Calculated properties

PBEsol on HSE06 bands+SOC run on ordered Ge0.125Si0.875 (P-4m2, #115), -1.5% uniaxial strain parallel to [001] finished: electron mobility averaged over all directions at 300 K = 1620 cm2/V·s, electron mobility μ_e in the loading direction at T = 300 K = 244.1 cm2/V·s, electron mobility μ_e at 300 K averaged over directions normal to the stress axis = 2309 cm2/V·s, hole mobility at 300 K averaged over x, y and z = 2983 cm2/V·s, hole mobility along the stress direction at 300 K = 3238 cm2/V·s, mean transverse hole mobility μ_h (⊥ loading axis, T = 300 K) = 2856 cm2/V·s
PBEsol on HSE06 bands+SOC run on Li2NaAuO (P4/mmm, #123) finished: electron mobility averaged over all directions at 300 K = 161.0 cm2/V·s, electron mobility in the ab plane at 300 K = 137.5 cm2/V·s, electron mobility parallel to c at 300 K = 207.9 cm2/V·s, hole mobility at 300 K averaged over x, y and z = 274.3 cm2/V·s, basal-plane hole mobility at 300 K = 308.8 cm2/V·s, mobility of holes in the c direction at 300 K = 205.2 cm2/V·s
PBEsol on HSE06 bands+SOC run on ordered GaSe0.5S0.5 (R3m, #160) finished: electron mobility averaged over all directions at 300 K = 102.0 cm2/V·s, electron mobility in the ab plane at 300 K = 101.0 cm2/V·s, electron mobility parallel to c at 300 K = 103.8 cm2/V·s, 300 K electron mobility averaged within the strain plane = 101.0 cm2/V·s, out-of-plane electron mobility at 300 K under in-plane strain = 103.8 cm2/V·s, hole mobility at 300 K averaged over x, y and z = 79.42 cm2/V·s [experiment: GaSe0.5S0.5 (alloy, P63/mmc): electron mobility 80 cm²/(V s) (1.5e+12 carriers per cm³, 295 K, Hall mobility, Hall effect)]
PBEsol on HSE06 bands+SOC run on InBNAs (Amm2, #38) finished: electron mobility averaged over all directions at 300 K = 243.1 cm2/V·s, hole mobility at 300 K averaged over x, y and z = 104.5 cm2/V·s
PBEsol on HSE06 bands+SOC run on ordered AlP0.5As0.5 (R3m, #160), +2.25% (0001) biaxial strain finished: electron mobility averaged over all directions at 300 K = 390.6 cm2/V·s, 300 K electron mobility averaged within the strain plane = 433.9 cm2/V·s, out-of-plane electron mobility at 300 K under in-plane strain = 303.9 cm2/V·s, hole mobility μ_h normal to the plane of strain at 300 K = 453.4 cm2/V·s
PBEsol on HSE06 bands+SOC run on magnesium boron nitride (P4/mmm, #123) finished: electron mobility averaged over all directions at 300 K = 180.1 cm2/V·s, electron mobility in the ab plane at 300 K = 217.6 cm2/V·s, electron mobility parallel to c at 300 K = 105.0 cm2/V·s, electron mobility μ_e in the loading direction at T = 300 K = 105.0 cm2/V·s, electron mobility μ_e at 300 K averaged over directions normal to the stress axis = 217.6 cm2/V·s
PBEsol on HSE06 bands+SOC run on ordered Sc0.25Al0.75N (Amm2, #38) finished: electron mobility averaged over all directions at 300 K = 368.8 cm2/V·s, electron mobility μ_e in the loading direction at T = 300 K = 451.5 cm2/V·s, electron mobility μ_e at 300 K averaged over directions normal to the stress axis = 327.4 cm2/V·s
PBEsol on HSE06 bands+SOC run on AlBP2 (Pmn21, #31), +1.6% uniaxial strain parallel to [001] finished: electron mobility averaged over all directions at 300 K = 184.7 cm2/V·s, electron mobility μ_e in the loading direction at T = 300 K = 67.72 cm2/V·s, electron mobility μ_e at 300 K averaged over directions normal to the stress axis = 243.2 cm2/V·s, hole mobility at 300 K averaged over x, y and z = 293.6 cm2/V·s, hole mobility along the stress direction at 300 K = 135.1 cm2/V·s, mean transverse hole mobility μ_h (⊥ loading axis, T = 300 K) = 372.9 cm2/V·s
PBEsol on HSE06 bands+SOC run on MgCdS2 (P-4m2), -3.6% biaxial strain in the (001) plane finished: electron mobility averaged over all directions at 300 K = 252.6 cm2/V·s, 300 K electron mobility averaged within the strain plane = 247.8 cm2/V·s, out-of-plane electron mobility at 300 K under in-plane strain = 262.0 cm2/V·s, hole mobility at 300 K averaged over x, y and z = 22.70 cm2/V·s, 300 K average hole mobility in the plane of the applied strain = 24.12 cm2/V·s, hole mobility μ_h normal to the plane of strain at 300 K = 19.87 cm2/V·s
PBEsol on HSE06 bands+SOC run on wurtsalt ZnZrN2 (P3m1, #156) finished: electron mobility averaged over all directions at 300 K = 12.38 cm2/V·s, electron mobility in the ab plane at 300 K = 17.70 cm2/V·s, electron mobility parallel to c at 300 K = 1.748 cm2/V·s, hole mobility at 300 K averaged over x, y and z = 109.4 cm2/V·s, basal-plane hole mobility at 300 K = 137.4 cm2/V·s, mobility of holes in the c direction at 300 K = 53.37 cm2/V·s
PBEsol on HSE06 bands+SOC run on Mg3ZnO4 (C2/m), -1.6% biaxial strain in the (010) plane finished: electron mobility averaged over all directions at 300 K = 241.4 cm2/V·s, 300 K electron mobility averaged within the strain plane = 245.1 cm2/V·s, out-of-plane electron mobility at 300 K under in-plane strain = 234.0 cm2/V·s
PBEsol on HSE06 bands+SOC run on AlBN2 (Cm), -0.5% biaxial strain in the (010) plane finished: electron mobility averaged over all directions at 300 K = 40.44 cm2/V·s, 300 K electron mobility averaged within the strain plane = 28.61 cm2/V·s, out-of-plane electron mobility at 300 K under in-plane strain = 64.09 cm2/V·s, hole mobility at 300 K averaged over x, y and z = 12.98 cm2/V·s, 300 K average hole mobility in the plane of the applied strain = 2.796 cm2/V·s, hole mobility μ_h normal to the plane of strain at 300 K = 33.34 cm2/V·s
PBEsol on HSE06 bands+SOC run on InAl2Sb3 (I-4m2, #119) finished: electron mobility averaged over all directions at 300 K = 4228 cm2/V·s, electron mobility in the ab plane at 300 K = 4287 cm2/V·s, electron mobility parallel to c at 300 K = 4110 cm2/V·s, hole mobility at 300 K averaged over x, y and z = 544.3 cm2/V·s, basal-plane hole mobility at 300 K = 577.6 cm2/V·s, mobility of holes in the c direction at 300 K = 477.6 cm2/V·s
PBEsol on HSE06 bands+SOC run on zinc-blende gallium arsenide finished: electron mobility averaged over all directions at 300 K = 9324 cm2/V·s, electron mobility μ_e in the loading direction at T = 300 K = 9324 cm2/V·s, electron mobility μ_e at 300 K averaged over directions normal to the stress axis = 9324 cm2/V·s, hole mobility at 300 K averaged over x, y and z = 413.5 cm2/V·s, hole mobility along the stress direction at 300 K = 413.5 cm2/V·s, mean transverse hole mobility μ_h (⊥ loading axis, T = 300 K) = 413.5 cm2/V·s [experiment: electron mobility 8500 cm²/(V s) (cubic, 300 K), hole mobility 400 cm²/(V s) (bulk)]
PBEsol on HSE06 bands+SOC run on ZrNH (F-43m) finished: electron mobility averaged over all directions at 300 K = 143.5 cm2/V·s, hole mobility at 300 K averaged over x, y and z = 36.61 cm2/V·s
PBEsol on HSE06 bands+SOC run on CsHf2N3 (P-3m1, #164) finished: electron mobility averaged over all directions at 300 K = 148.5 cm2/V·s, electron mobility in the ab plane at 300 K = 183.7 cm2/V·s, electron mobility parallel to c at 300 K = 78.03 cm2/V·s
PBEsol on HSE06 bands+SOC run on ordered MgSe0.5Te0.5 (R-3m, #166), -0.8% (0001) biaxial strain finished: electron mobility averaged over all directions at 300 K = 186.7 cm2/V·s, 300 K electron mobility averaged within the strain plane = 188.1 cm2/V·s, out-of-plane electron mobility at 300 K under in-plane strain = 183.8 cm2/V·s, hole mobility at 300 K averaged over x, y and z = 65.14 cm2/V·s, 300 K average hole mobility in the plane of the applied strain = 93.92 cm2/V·s, hole mobility μ_h normal to the plane of strain at 300 K = 7.601 cm2/V·s
PBEsol on HSE06 bands+SOC run on AlBNP (Pmc21) finished: electron mobility averaged over all directions at 300 K = 105.0 cm2/V·s, hole mobility at 300 K averaged over x, y and z = 144.3 cm2/V·s
PBEsol on HSE06 bands+SOC run on ordered MgS0.5Se0.5 (R-3m, #166), -3% (0001) biaxial strain finished: electron mobility averaged over all directions at 300 K = 157.8 cm2/V·s, 300 K electron mobility averaged within the strain plane = 149.3 cm2/V·s, out-of-plane electron mobility at 300 K under in-plane strain = 174.7 cm2/V·s, hole mobility at 300 K averaged over x, y and z = 46.80 cm2/V·s, 300 K average hole mobility in the plane of the applied strain = 66.91 cm2/V·s, hole mobility μ_h normal to the plane of strain at 300 K = 6.585 cm2/V·s
PBEsol on HSE06 bands+SOC run on Ba2AgAs (R-3m, #166) finished: electron mobility averaged over all directions at 300 K = 124.1 cm2/V·s, electron mobility in the ab plane at 300 K = 123.3 cm2/V·s, electron mobility parallel to c at 300 K = 125.7 cm2/V·s
PBEsol on HSE06 bands+SOC run on gallium(II) sulfide (R-3m, #166), +2.25% shear deformation between [1-100] and [0001] finished: electron mobility averaged over all directions at 300 K = 77.45 cm2/V·s, hole mobility at 300 K averaged over x, y and z = 67.96 cm2/V·s [experiment: GaS (P63/mmc): electron mobility 25 cm²/(V s) (single crystal, 298 K, Hall mobility, n-type, under illumination, photo-Hall effect); unstrained GaS (P63/mmc): hole mobility 80 cm²/(V s)]
PBEsol on HSE06 bands+SOC run on magnesium germanium nitride (I-42d, #122) finished: electron mobility averaged over all directions at 300 K = 775.1 cm2/V·s, electron mobility in the ab plane at 300 K = 775.0 cm2/V·s, electron mobility parallel to c at 300 K = 775.4 cm2/V·s, hole mobility at 300 K averaged over x, y and z = 56.49 cm2/V·s, basal-plane hole mobility at 300 K = 43.90 cm2/V·s, mobility of holes in the c direction at 300 K = 81.67 cm2/V·s
PBEsol on HSE06 bands+SOC run on HP3-silicon disulfide, +0.75% uniaxial strain parallel to [110] finished: electron mobility averaged over all directions at 300 K = 127.3 cm2/V·s, electron mobility μ_e in the loading direction at T = 300 K = 115.3 cm2/V·s, electron mobility μ_e at 300 K averaged over directions normal to the stress axis = 133.4 cm2/V·s, hole mobility at 300 K averaged over x, y and z = 22.99 cm2/V·s, hole mobility along the stress direction at 300 K = 23.01 cm2/V·s, mean transverse hole mobility μ_h (⊥ loading axis, T = 300 K) = 22.98 cm2/V·s
PBEsol on HSE06 bands+SOC run on ordered ZnS0.5Se0.5 (R3m, #160) finished: electron mobility averaged over all directions at 300 K = 508.4 cm2/V·s, electron mobility in the ab plane at 300 K = 508.9 cm2/V·s, electron mobility parallel to c at 300 K = 507.3 cm2/V·s, 300 K electron mobility averaged within the strain plane = 508.9 cm2/V·s, out-of-plane electron mobility at 300 K under in-plane strain = 507.3 cm2/V·s, hole mobility at 300 K averaged over x, y and z = 80.77 cm2/V·s